- hexagonal Sc2PdO3S (P-6m2, no. 187): DFT-PBEsol density of electronic states g(E) within roughly 0.2 eV on either side of the Fermi level 0.483 states/eV per atom
- cubic Mg2PtPd (Fm-3m, no. 225), uniaxial strain ∥ [111]: -0.5%: EAM (force field) mean atomic volume 17.7 Å^3/atom
- monoclinic Co2Ni2GeSi3 (Pm, no. 6), in the Pt2Ni2GeSi3 lattice: DFT (LDA) density of electronic states g(E) within roughly 0.2 eV on either side of the Fermi level 0.427 states/eV per atom
- gallium(II) selenide (GaSe), 2D sheet, -0.5% uniaxial strain along the shortest lattice vector: DFT (r2SCAN) calculated minimum vertical band gap 2.631 eV
- NaGeNO (Pca21), +1.5% shear strain between [001] and [010]: HSEsol calculated minimum vertical band gap 4.411 eV
- trigonal Ga2AlAs3 (P3m1, no. 156), in the Ga2AlP3 lattice: r2SCAN+rVV10 calculated band gap 1.45 eV
- orthorhombic SrScSn2Si2 (Amm2, no. 38), biaxial ε_∥ = -1%, (001) plane: DFT-PBE density of electronic states g(E) within roughly 0.2 eV on either side of the Fermi level 0.443 states/eV per atom
- L12 SiNi3, in the PtNi3 lattice: WC net spin moment 0.00 μB/atom
- TaNbC2 (P3m1): DFT-PBEsol (remark: doubtful: it includes the strain energy of another functional's geometry) enthalpy of formation -0.43 eV per atom
- ideal beta-cristobalite germania: optB88-vdW calculated minimum vertical band gap 2.507 eV; vs measured: GeO2 (rutile, P42/mnm): band gap = 4.68 eV (10 K, optical absorption)
- cubic SrSnCrNbO6 (F-43m, no. 216): r2SCANh (remark: not the ground state) highest spin magnetic moment among all atomic sites 2.802 Bohr magnetons
- tetragonal HfSi5N8 (I-4, no. 82): DFT-PBEsol (remark: doubtful) reciprocal of the direction-averaged inverse hole effective mass 2.042 m_e
- tetragonal MnFe2Al (I4/mmm, no. 139): DFT (LDA) net spin moment 0.00 μB/atom; vs measured: MnFe2Al (L2_1, Fm-3m): saturation moment per atom = 0.395 μB
- PbGeS3 (Cm): DFT (LDA) enthalpy of formation -0.31 eV per atom
- trigonal InGaSe2 (P3m1, no. 156), (0001)-plane biaxial strain: +1.5%, cell clamped out of plane: PBEsol+D3(BJ) (remark: doubtful: the gap is so narrow that the bands may be inverted) reciprocal of the direction-averaged inverse hole effective mass 0.117 m_e
- tetragonal RhPtAl2 (P4/mmm, no. 123), biaxial ε_∥ = -2.25%, (001) plane: DFT-PBEsol mean atomic volume 13.7 Å^3/atom